{"formula": "CsPd3Pb5", "sg": "P6/mmm", "xc": "DFT (r2SCAN)", "enthalpy of formation [eV atom⁻¹]": -0.26}
{"formula": "CsMgP2Pt5", "sg": "P4/mmm", "case": "(001) face, same orientation, cut at a different position", "xc": "r2SCAN+rVV10", "γ_surf [J/m²]": 0.79}
{"formula": "olivine-type sodium tetrachlorozincate", "xc": "DFT (r2SCAN)", "enthalpy of formation [eV atom⁻¹]": -1.81}
{"formula": "Cu2O, doped with 10^18 cm⁻³ Na and 10^18.5 cm⁻³ S, grown at 700 °C with anion share 0.4", "xc": "VASP (PBEsol)", "log10 of the hole concentration in cm⁻³": 20.29}
{"formula": "AuIn2", "sg": "Fm-3m", "case": "(110) surface", "xc": "DFT-PBE", "work function Φ [eV]": 4.17}
{"formula": "SiO2 (silica)", "sg": "C2/m", "case": "(100) face", "xc": "r2SCAN+rVV10", "γ_surf [J/m²]": 1.59, "experiment": "SiO2 (phase not stated): mean surface energy 0.2577 J/m² (powder, filler surface in air, sum of dispersion and polar components, gravimetric wetting measurement)"}
{"formula": "TcPd9CAs", "sg": "Pmm2", "xc": "DFT (r2SCAN)", "density [g/cc]": 10.67, "cohesive energy per atom [eV atom⁻¹]": 4.51, "total density of states (TDOS) at EF [per eV per atom]": 0.489}
{"formula": "GaN: the GaN(10−10) surface with 1 O and 3 H added, structure 8e8de2", "xc": "Our DFT code (PBEsol)", "E − E_start [eV]": -0.26}
{"formula": "Bi5NaO16Re2", "sg": "P-1", "xc": "r2SCAN+rVV10", "density [g/cc]": 7.92, "energy above the convex hull of competing phases [meV per atom]": 88, "cohesive energy per atom [eV atom⁻¹]": 4.63}
{"formula": "Li3Mg2SbTe2", "sg": "P3m1", "xc": "hybrid DFT (HSE06)", "calculated min. direct gap [eV]": 2.64}
{"formula": "Nd2O2Se (neodymium oxyselenide)", "sg": "I4/mmm", "case": "(105) face", "xc": "DFT (r2SCAN)", "γ_surf [J/m²]": 0.89}
{"formula": "CrB-type nickel monoboride", "xc": "DFT (r2SCAN)", "volume [Å³/atom]": 7.9, "experiment": "volume 8.02 Å³/atom (diffraction)"}
{"formula": "La3PtGe2", "sg": "Pnma", "case": "(101) surface", "xc": "DFT (r2SCAN)", "γ_surf [J/m²]": 0.74}
{"formula": "B2 MgTm", "case": "(310) face", "xc": "DFT (r2SCAN)", "γ_surf [J/m²]": 1.16}
{"formula": "Co2GaSn2", "sg": "P-3m1", "case": "nonmagnetic calculation", "xc": "DFT (r2SCAN)", "bulk modulus K [GPa]": 133}
{"formula": "CaCl4Na2", "sg": "Imma", "xc": "r2SCAN+rVV10", "enthalpy of formation [eV atom⁻¹]": -2.40}